We ran DFT-PBEsol on MnPt2 in I41/amd, #141 and found that its volume is 14.3 Å3/atom.
When Ni3InSnS2 in R-3m, #166 (+0.75% biaxial strain in the (0001) plane) is calculated with DFT-r2SCAN, the volume is 16.2 Å3/atom.
When ZrCoSi in Pnma, #62 (+1.2% biaxial strain in the (010) plane) is calculated with optPBE-vdW, the volume is 15.2 Å3/atom.
When Sc3Fe2Au in P4/mmm is calculated with PET-OMat-S (machine-learned potential), the volume is 16.6 Å3/atom.
We ran DFT-r2SCAN on SrTaNO2 in P4mm, #99 and found that its volume is 13.5 Å3/atom.
We ran r²SCAN+rVV10 on Hf2ZrMoN2 in Amm2, #38 and found that its volume is 14.5 Å3/atom.
We ran DFT-PBEsol on NbAu in P4/mmm, #123 (-1% biaxial strain in the (001) plane) and found that its volume is 16.8 Å3/atom.
We ran PET-MAD-S 1.6 (machine-learned potential) on niobium monosulfide in Fm-3m, #225 and found that its volume is 16.1 Å3/atom. In experiments on NbS (P-6m2), the volume is 15.55 Å³/atom (diffraction).
When Ti2Nb2CoAl7 in Imm2 is calculated with DFT-r2SCAN, the volume is 15.4 Å3/atom.
When C8H4N2Se2 in P21/c (at 1 GPa) is calculated with r²SCAN+D3(BJ), the volume is 11.5 Å3/atom.
We ran DFT-PBEsol on Hg2Zn5S5Se2 in R3m, #160 (-0.8% biaxial strain in the (0001) plane) and found that its volume is 21.6 Å3/atom.
We ran PET-MAD-S 1.6+D3(BJ) (machine-learned potential) on SbSeI in Pnma and found that its volume is 31.9 Å3/atom. In the lab, it shows a volume of 31.15 Å³/atom (diffraction).